First-principles data

Mg2Cd3STe4 (#8), -0.8% uniaxial strain parallel to [010] by PBE => hole mass (harmonic mean over directions) 0.284 m_e, energy relative to the unstrained cell 0.299 meV/atom, uniaxial stress, positive in tension -0.323 GPa
IrPdGe (#189) by SevenNet-l3i5 (machine-learned potential) => shear modulus (Hill average) 32.73 GPa, Young's modulus (Hill average) 92.55 GPa, elastic constant C11 233.7 GPa, elastic constant C12 172.6 GPa, elastic constant C13 154.5 GPa, elastic constant C33 197.5 GPa
AgGaSSe (#6) by LDA => density of states within about 0.2 eV of the Fermi level 0.356 states/eV per atom
hexagonal CdTe by HSE06@PBE => calculated band gap 1.30 eV; vs expt.: CdTe (P63mc): band gap 1.47 eV (film, UV-Vis absorption)
CuPt-ordered In2AsSb (#160) by r2SCAN => volume 31.8 Å³/atom
D022 TaAl3, under uniaxial strain of +2% in the [110] direction, other dimensions fixed by LDA => density of states within about 0.2 eV of the Fermi level 0.152 states/eV per atom, mean Fermi velocity 3.393 10⁵ m/s, energy relative to the unstrained cell 6.182 meV/atom, uniaxial stress, positive in tension 6.193 GPa
Al4PAs3 (#38) by PBEsol (remark: doubtful) => static dielectric constant 11.3
In6PAs5 (#6), [001], [100] shear strain component = +4.5% by r2SCAN => energy relative to the unstrained cell 4.437 meV/atom, shear stress 1.122 GPa
Cd2SeTe (#160) by LDA => calculated smallest direct gap 0.179 eV
Pb2RuTaO6 (Pmm2) by LDA => density of states within about 0.2 eV of the Fermi level 0.352 states/eV per atom, spin polarisation near the Fermi level -29.08 %, largest spin moment on one atom 0.619 μB
Mg2Cd4S3Se3 (P3m1) by r2SCAN => formation energy -1.02 eV/atom
W3Ag (P2/m) by LDA => density of states within about 0.2 eV of the Fermi level 0.659 states/eV per atom
MnCo3Fe8O16 (#115) by r2SCAN => largest spin moment on one atom 4.280 μB
Cs2IBr (#225), -0.8% (001) biaxial strain by PBEsol => density 4.677 g/cm³, mean distance to the nearest neighbour 3.792 Å, shortest distance from I to its first shell of neighbours 3.792 Å, longest distance from I to its first shell of neighbours 3.792 Å, strain normal to the (001) plane 0.461 %
KNaZn2F6 (#225), +3% uniaxial strain parallel to [001] by PW91 => calculated smallest direct gap 3.756 eV
Ba2RuTaO6 (#123), +1% (001) biaxial strain by PBE => lattice constant a 4.136 Å, lattice constant c 8.097 Å, density 7.823 g/cm³, mean distance to the nearest neighbour 2.179 Å, shortest distance from Ru to its first shell of neighbours 2.068 Å, longest distance from Ru to its first shell of neighbours 2.084 Å
GaAl11 (Amm2) by PBEsol => calculated band gap 0.00 eV
SnSiC2 (#186), -1.5% uniaxial strain parallel to [0001] by PBE => calculated smallest direct gap 2.240 eV
SrCu2Sb2 (#164) by LDA => density of states within about 0.2 eV of the Fermi level 0.504 states/eV per atom
ZnSiN2 (R-3m) by WC => hole mass (harmonic mean over directions) 0.672 m_e
39R-SiC by GFN1-xTB (tight binding) => volume 11.3 Å³/atom; vs expt.: SiC (P3m1): volume 10.34 Å³/atom (diffraction)
GaAlN2 (P3m1), +2% uniaxial strain along [1-100] by HSE06@PBE => calculated smallest direct gap 3.742 eV
ZnP2O6 (#15) by HSE06@PBE => calculated smallest direct gap 6.671 eV
WMoO6 (P21) by PBEsol (remark: doubtful) => mean electron effective mass 0.47 m_e
C, sheet, +1.2% biaxial strain in its plane by PW91 => calculated band gap 0.00 eV
CdZn2S3 (#156), +1.6% (0001) biaxial strain by HSE06@PBE => calculated smallest direct gap 2.522 eV
RbLi2CuO2 (#107) by PBEsol => volume 13.6 Å³/atom
Tl3Ge (P63/mmc) by PBEsol (remark: doubtful) => density of states within about 0.2 eV of the Fermi level 0.564 states/eV per atom
Hg2AsBr (#160), using the Hg2AsCl cell parameters by RPBE => density of states within about 0.2 eV of the Fermi level 0.104 states/eV per atom
SrSiSb (R3), at 1.5 GPa by PBEsol => volume 28.1 Å³/atom
Li2TaNbO6 (#5), under uniaxial strain of +3.6% in the [010] direction, other dimensions fixed by PBEsol => calculated band gap 3.66 eV
BiInSe2Te (#160) by PBE+D3(BJ) (remark: without LO-TO splitting) => highest zone-center phonon frequency 175 cm-1